Formula, Symmetry, experimental value, Functional, Remark, Result
2-MnP4, No. 2, volume 14.61 Å³/atom (diffraction), PBE, -, volume 14.7 Å³/atom
Ba2SmInTe5, No. 36, -, r2SCAN0, 4f levels left out, calculated least direct gap 2.28 eV